GGA-PBEsol predicts that LiMgF3 (space group Cmcm) has a calculated band gap Eg of 6.92 eV.
GW (G₀W₀@PBE) gives h-BN ((0001) in-plane biaxial strain of +1%) a calculated band gap Eg of 4.97 eV. Experiment gives unstrained BN (P63/mmc) an optical gap of 5.96 eV (luminescence excitation).